| compound | symmetry | system | method | remark | result | expt. |
|---|---|---|---|---|---|---|
| Cu₆TaVSe₈ | P-4m2 | - | LDA+U | - | calculated Eg (direct) 1.322 eV | - |
| bismuth sulfide bromide | P2₁/m | - | DD-r2SCANH | - | calculated Eg (direct) 2.989 eV | BiSBr (Pnma): smallest direct gap 2.03 eV (film, photothermal deflection spectroscopy) |
| ordered KNa₀.₅Li₀.₅ZnTe₂ | C222 | - | HISS | - | calculated Eg (direct) 2.496 eV | - |
| CaSe₂ | C2/c | lattice parameters set to SrSe₂ values | DFT-PBEsol | - | calculated Eg (direct) 0.344 eV | - |
| Ca₆SnO₈ | Fm-3m | external pressure of 1.5 GPa | r2SCAN+D3(BJ) | - | calculated Eg (direct) 3.926 eV | - |
| ordered Sc₀.₅In₀.₂₅Al₀.₂₅N | R3m | - | GW (G₀W₀@r2SCAN) | - | calculated Eg (direct) 2.818 eV | - |
| Ga2PSb | I-42d | - | MN15 | - | calculated Eg (direct) 2.816 eV | - |
| TlSiP | R3m | on the lattice of AlSiP | EV93 | - | calculated Eg (direct) 0.552 eV | - |
| Ta3Mn3Ir3Al2Tl | Imm2 | - | DFT-PBEsol | doubtful: the gap is so narrow that the bands may be crossed or inverted | calculated Eg (direct) 0.197 eV | - |
| ordered GaTe₀.₂₅Se₀.₂₅S₀.₅ | Cm | (100) biaxial strain, ε∥ = +2%, ε⊥ = 0 | HSE06+D3(BJ) | - | calculated Eg (direct) 1.316 eV; total energy per atom referenced to zero strain 7.405 meV per atom; ⟨σ∥⟩ (tension positive) 2.377 GPa | - |
| MgHgS2 | R-3m | - | DFT-PBEsol | - | calculated Eg (direct) 1.987 eV | - |
| LiRhS2 | P-3m1 | - | hybrid DFT (HSE06) | - | calculated Eg (direct) 2.150 eV | - |
| rutile stannic oxide | P4₂/mnm | (110) biaxial strain, ε∥ = -3%, ε⊥ = 0 | GLLB-SC | - | calculated Eg (direct) 3.983 eV | SnO2 (P42/mnm): band gap 3.6 eV (n-type) |
| ordered Mg₀.₅Cd₀.₂₅Hg₀.₂₅Se | Pm | (100)-plane biaxial strain: +0.5% | DFT-PBEsol | - | calculated Eg (direct) 0.854 eV | - |
| TiSnS₄ | I-4 | - | hybrid DFT (HSE06) | - | calculated Eg (direct) 2.295 eV | - |
| ZnGa₂STe₂Se | P1 | (100)-plane biaxial strain: -0.8% | DFT (r2SCAN) | - | calculated Eg (direct) 1.460 eV | - |
| CsGaTe2 | C2/c | - | hybrid DFT (HSE06) | - | calculated Eg (direct) 2.454 eV | - |
| LaGaSe₂ | P2₁ | external pressure of 1 GPa | TASK | - | calculated Eg (direct) 1.312 eV | - |
| ZnWN₂ | P6₃/mmc | - | DFT (LDA) | - | calculated Eg (direct) 1.564 eV | - |
| KTaN2 | I-42d | - | GW (G₀W₀@r2SCAN) | - | calculated Eg (direct) 3.701 eV | KTaN2 (Pbca): band gap 2.5 eV (powder, diffuse reflectance) |
| Sc2AgP2O | C2/m | on the lattice of La2AgP2O | AM05 | - | calculated Eg (direct) 0.464 eV | - |
| LaScGe₂O₇ | C2 | - | GW (G₀W₀@r2SCAN) | - | calculated Eg (direct) 6.337 eV | - |
| InGaAlN₃ | Cm | - | DFT (r2SCAN) | - | calculated Eg (direct) 1.681 eV | - |
| SrHfIrAl | F-43m | - | DFT-PBEsol | - | calculated Eg (direct) 1.234 eV | - |
| ordered In₀.₅Al₀.₂₅Ga₀.₂₅P₀.₅Sb₀.₅ | Pm | - | B3LYP | - | calculated Eg (direct) 0.835 eV | - |
| stibnite antimony sulfide | Pnma | -1% uniaxial deformation along [001] | TM | - | calculated Eg (direct) 1.421 eV | unstrained Sb2S3 (Pnma): smallest direct gap 1.72 eV (single crystal, direct, optical absorption) |
| ordered Zn₀.₂₅Cd₀.₇₅S₀.₂₅Se₀.₅Te₀.₂₅ | Cm | +3% uniaxial deformation along [010] | DFT-PBEsol | - | calculated Eg (direct) 0.551 eV | - |
| In₅Al₂Sb₇ | R3m | - | hybrid DFT (HSE06) | - | calculated Eg (direct) 0.711 eV; reciprocal of the direction-averaged inverse hole effective mass 0.100 m_0 | - |
| hexagonal InGaO₃ | P6₃/mmc | - | DFT (r2SCAN) | - | calculated Eg (direct) 2.405 eV | InGaO3 (β-Ga2O3 type, C2/m): band gap 3.3 eV (approximate) |
| Ga₂NAs | P-4m2 | - | DFT (r2SCAN) | doubtful: the gap is so narrow that the bands may be crossed or inverted | calculated Eg (direct) 0.145 eV | - |
| PbGe₄S₂Se₃ | R3m | - | HSE03 | - | calculated Eg (direct) 0.335 eV | - |
| YScF6 | Fm-3m | - | hybrid DFT (HSE06) | - | calculated Eg (direct) 9.355 eV | - |